1. ordered Mg₃Sb₁.₅As₀.₅ in Cm, no. 8: DFT-PBEsol volume 24.6 Å³/atom
2. NaNCO in R3m, no. 160: DFT-PBE volume 14.8 Å³/atom; vs experiment: volume 13.93 Å³/atom (diffraction)